Simulation summary

HfZrSn2S8 (P3m1) by DFT (LDA) => volume 21.5 A^3/atom
GaAsP2Se6 (R3) by vdW-DF-cx => volume 25.0 A^3/atom
BiSbSe2Te (R3m) by PET-OMat-S+D3(BJ) (machine-learned potential) => volume 29.2 A^3/atom
GeSi4C5 (R3m) by DFT-r2SCAN => volume 10.6 A^3/atom
InGa2P3 (P3m1), +1.5% (0001) biaxial strain by PBEsol+D3(BJ) => volume 22.0 A^3/atom
KAgSnF6 (F-43m) by PBE+D3(BJ) => volume 19.3 A^3/atom
Mg4GeSnO8 (P3m1) by DFT-PBEsol => volume 11.5 A^3/atom
AuCuSn2 (P3m1) by CHGNet 0.3.0 (machine-learned potential) => volume 21.5 A^3/atom
TiHfCN (R3m) by CHGNet 0.3.0 (machine-learned potential) => volume 11.1 A^3/atom
BaTiO3 (Amm2) by SevenNet-l3i5 (machine-learned potential) => volume 13.6 A^3/atom; vs lab value: volume 12.85 Å³/atom (diffraction)
ZrTiO4 (Pmc21) by MACE-MPA-0 (machine-learned potential) (remark: doubtful: it relaxed to a cell whose proportions differ from the given one's by over 8%) => volume 11.9 A^3/atom
Au2CoSn (P-6m2) by DFT-PBEsol (remark: not the ground state) => volume 19.3 A^3/atom
HfTiSe4 (P-3m1) by PBE+D3(BJ) => volume 22.4 A^3/atom
GeBi2Se2Te2 (Imm2) by optB88-vdW => volume 33.1 A^3/atom
GaBSb2 (R3m) by PET-OMAD-S (machine-learned potential) => volume 22.8 A^3/atom
gamma-TiFeH2 (Cmmm) by DFT-PBE => volume 7.6 A^3/atom; vs lab value: TiFeH2 (P2/m): volume 7.78 Å³/atom (diffraction)